First-principles data

* Tl2LiFeF6 (P-3m1): PBE+U (remark: without LO-TO splitting) highest phonon wavenumber at q = 0 (without LO–TO splitting) 577 cm⁻¹
* L10 FePt (No. 123), biaxially strained by +1.6% in the (001) plane, cell otherwise fixed: SevenNet-0 (machine-learned potential) (remark: without LO-TO splitting) highest phonon wavenumber at q = 0 (without LO–TO splitting) 132 cm⁻¹
* CdZnSSe (No. 156), -2.4% strain applied along the [0001] axis: LDA (remark: without LO-TO splitting) highest phonon wavenumber at q = 0 (without LO–TO splitting) 298 cm⁻¹
* YInB2N4 (Cm), at 5 GPa: PBE (remark: without LO-TO splitting) highest phonon wavenumber at q = 0 (without LO–TO splitting) 1262 cm⁻¹
* type-VIII clathrate Si: PBE (remark: without LO-TO splitting) highest phonon wavenumber at q = 0 (without LO–TO splitting) 512 cm⁻¹; vs experiment: Si (diamond cubic, Fd-3m): highest zone-centre phonon 520 cm⁻¹ (single crystal, micro-Raman)
* NaCl-type TbN: PET-OMat-S (machine-learned potential) (remark: without LO-TO splitting) highest phonon wavenumber at q = 0 (without LO–TO splitting) 115 cm⁻¹
* AuCu3-type LaPb3: rev-vdW-DF2 (remark: without LO-TO splitting) highest phonon wavenumber at q = 0 (without LO–TO splitting) 110 cm⁻¹
* Li2TaNbO6 (No. 5): SevenNet-0 (machine-learned potential) (remark: without LO-TO splitting) highest phonon wavenumber at q = 0 (without LO–TO splitting) 732 cm⁻¹